Simulation summary

Compound; Space group; System; Theory; Result; experimental value
Ir1 N3 Sr3; P6_3/m; (0001) surface, 5.2 Å slab; r²SCAN+D3(BJ); surface energy 0.9 J/m^2; -
Al4 Co1 Cu2; C2/m; Ag-for-Cu substitution (Ag_Cu), 1-in-10 replacement; r²SCAN; D(E) averaged from about 0.4 eV below to about 0.4 eV above EF 0.494 states/eV per atom; -
BaZrP2; R-3m; (11-20) surface, 7.8 Å film; HSE; ionization potential (IP) 3.6 eV; -
Li2 O3 Pt1; C2/m; -; HSE; calculated minimum direct energy gap 3.811 eV; band gap 2.3 eV (UV-visible reflectance)